{"compound": "beta-moly disilicide", "method": "GGA-PBEsol", "B0 [GPa]": 222, "observed": "MoSi2 (I4/mmm): bulk modulus 210 GPa"}
{"compound": "half-Heusler VRuSb", "space_group": "F-43m", "method": "GGA-PBE", "B0 [GPa]": 163}
{"compound": "YGaN2", "space_group": "P4/mmm", "method": "GGA-PBEsol", "B0 [GPa]": 164}
{"compound": "Heusler LiAg2Sn", "method": "GGA-PBEsol", "B0 [GPa]": 75}
{"compound": "wurtzite InN", "space_group": "P63mc", "method": "GGA-PBEsol", "B0 [GPa]": 138, "observed": "bulk modulus 125.5 GPa (wurtzite, X-ray diffraction)"}
{"compound": "Li2PdH4", "space_group": "I4/mmm, tetragonal", "method": "PET-OMAD-S (machine-learned potential)", "B0 [GPa]": 35}
{"compound": "B2 VFe", "method": "DFT-LDA", "B0 [GPa]": 268, "observed": "bulk modulus 176 GPa (ultrasonic pulse-echo)"}
{"compound": "AuIn4", "space_group": "Ccce, orthorhombic", "method": "MACE-MPA-0 (machine-learned potential)", "B0 [GPa]": 42}
{"compound": "W2MoC2Si", "space_group": "Amm2, orthorhombic", "method": "PET-MAD-S 1.6 (machine-learned potential)", "B0 [GPa]": 267}
{"compound": "Ga2NP", "space_group": "P3m1, trigonal", "method": "GGA-PBEsol", "B0 [GPa]": 112}
{"compound": "Ta4Ag", "space_group": "I4/mmm", "method": "SevenNet-l3i5 (machine-learned potential)", "remark": "doubtful: it relaxed to a cell whose proportions differ from the given one's by over 8%", "B0 [GPa]": 199}
{"compound": "Ti3Pt2CuAl6", "space_group": "Imm2", "method": "PET-OMAD-S (machine-learned potential)", "B0 [GPa]": 128}
{"compound": "hcp palladium", "space_group": "P63/mmc, hexagonal", "method": "EAM (force field)", "B0 [GPa]": 195, "observed": "Pd (Fm-3m): bulk modulus 180.8 GPa (300 K)"}
{"compound": "AgAlSeS", "space_group": "I212121, orthorhombic", "method": "MACE-MPA-0 (machine-learned potential)", "B0 [GPa]": 53}
{"compound": "In3P2Sb", "space_group": "Imm2, orthorhombic", "method": "GGA-PBE", "B0 [GPa]": 50}
{"compound": "rocksalt strontium monosulfide", "method": "AM05", "B0 [GPa]": 50, "observed": "bulk modulus 58 GPa"}